{"compound": "Au₂Sc", "space_group": "I4/mmm, No. 139", "method": "r2SCAN", "remark": "without LO-TO splitting", "ω_max(Γ) [cm-1]": 213}
{"compound": "AlYN₂", "space_group": "R3̄m, No. 166", "method": "PW91", "remark": "without LO-TO splitting", "ω_max(Γ) [cm-1]": 612}
{"compound": "IrCuAl2", "space_group": "P4/mmm", "system": "-3% biaxial strain in the (100) plane", "method": "PBE", "remark": "without LO-TO splitting", "ω_max(Γ) [cm-1]": 377}
{"compound": "hexagonal indium nitride", "system": "+1.5% uniaxial deformation along [11̄00], cell otherwise fixed", "method": "GFN1-xTB (tight binding)", "remark": "without LO-TO splitting", "ω_max(Γ) [cm-1]": 425, "measured": "InN (F-43m): highest zone-centre phonon = 457 cm⁻¹ (film, Raman scattering)"}
{"compound": "ordered Cd₀.₇₅Zn₀.₂₅S₀.₇₅Se₀.₂₅", "space_group": "R3m, No. 160", "system": "under biaxial strain of +1.6% in the (101̄0) plane", "method": "PBEsol", "remark": "without LO-TO splitting", "ω_max(Γ) [cm-1]": 282}
{"compound": "NbRh2CuAl8", "space_group": "Cmmm", "method": "MACE-MPA-0 (machine-learned potential)", "remark": "without LO-TO splitting", "ω_max(Γ) [cm-1]": 395}
{"compound": "ordered AuCuIn₀.₅Al₀.₅", "space_group": "P6̄m2, No. 187", "method": "PET-OMat-S (machine-learned potential)", "remark": "without LO-TO splitting", "ω_max(Γ) [cm-1]": 224}
{"compound": "W₂TaAg", "space_group": "Cmm2, No. 35", "method": "PET-OMat-S (machine-learned potential)", "remark": "without LO-TO splitting", "ω_max(Γ) [cm-1]": 189}
{"compound": "CdI2-type platinum diselenide", "method": "PBE+D3(BJ)", "remark": "without LO-TO splitting", "ω_max(Γ) [cm-1]": 216}
{"compound": "CdSnO2", "space_group": "P4mm", "system": "at 2 GPa", "method": "rev-vdW-DF2", "remark": "without LO-TO splitting", "ω_max(Γ) [cm-1]": 466}
{"compound": "AlTiO₃", "space_group": "R32, No. 155", "method": "SevenNet-0 (machine-learned potential)", "remark": "without LO-TO splitting", "ω_max(Γ) [cm-1]": 615}
{"compound": "WSSe", "system": "sheet, +0.75% equibiaxial in-plane strain", "method": "MACE-MPA-0 (machine-learned potential)", "remark": "without LO-TO splitting", "ω_max(Γ) [cm-1]": 394}
{"compound": "Ta₂YLaO₈", "space_group": "C2, No. 5", "method": "MACE-MPA-0+D3(BJ) (machine-learned potential)", "remark": "without LO-TO splitting", "ω_max(Γ) [cm-1]": 783}
{"compound": "InSbS₂", "space_group": "P6̄m2, No. 187", "method": "PBE", "remark": "without LO-TO splitting", "ω_max(Γ) [cm-1]": 276}
{"compound": "ordered Ba₀.₅Sr₀.₅TiO₃", "space_group": "Amm2, No. 38", "system": "under biaxial strain of -1.2% in the (001) plane", "method": "PBEsol", "remark": "without LO-TO splitting", "ω_max(Γ) [cm-1]": 754}
{"compound": "RbNiCl3", "space_group": "P63/mmc", "system": "-3% biaxial strain in the (0001) plane", "method": "PET-OMat-S (machine-learned potential)", "remark": "without LO-TO splitting", "ω_max(Γ) [cm-1]": 280}
{"compound": "SrPtSb", "space_group": "P-6m2", "system": "+0.75% biaxial strain in the (0001) plane", "method": "PBEsol", "remark": "without LO-TO splitting", "ω_max(Γ) [cm-1]": 183}
{"compound": "ordered Ba₀.₅Sr₀.₅O", "space_group": "P4/mmm, No. 123", "method": "rigid-ion Morse (force field)", "remark": "without LO-TO splitting", "ω_max(Γ) [cm-1]": 423}
{"compound": "TiNbSi2", "space_group": "Immm", "system": "-2.4% uniaxial strain along [010]", "method": "PBEsol", "remark": "without LO-TO splitting", "ω_max(Γ) [cm-1]": 385}
{"compound": "InGaPAs", "space_group": "P3m1", "system": "+1% biaxial strain in the (11-20) plane", "method": "PBEsol", "remark": "without LO-TO splitting", "ω_max(Γ) [cm-1]": 330}
{"compound": "GeHfO₄", "space_group": "P2₁/c, No. 14", "method": "PBE", "remark": "without LO-TO splitting", "ω_max(Γ) [cm-1]": 773}
{"compound": "ordered In₀.₅Ga₀.₂₅Al₀.₂₅Sb", "space_group": "P3m1, No. 156", "method": "PET-MAD-S 1.6 (machine-learned potential)", "remark": "without LO-TO splitting", "ω_max(Γ) [cm-1]": 314}
{"compound": "molybdenum ditelluride", "system": "sheet", "method": "PBEsol", "remark": "without LO-TO splitting", "ω_max(Γ) [cm-1]": 295}
{"compound": "Ag₂Mg", "space_group": "Cmcm, No. 63", "system": "at 4 gigapascals", "method": "MACE-MPA-0 (machine-learned potential)", "remark": "without LO-TO splitting", "ω_max(Γ) [cm-1]": 249}